Computed values

| Formula | Symmetry | Method | r2SCAN volume at 300 K including vibrational effects [Å3/atom] | experiment |
|---|---|---|---|---|
| orthorhombic GeNi | Pnma, No. 62 | r2SCAN, at 300 K with vibrations | 13.46 | volume = 13.40 Å³/atom (diffraction) |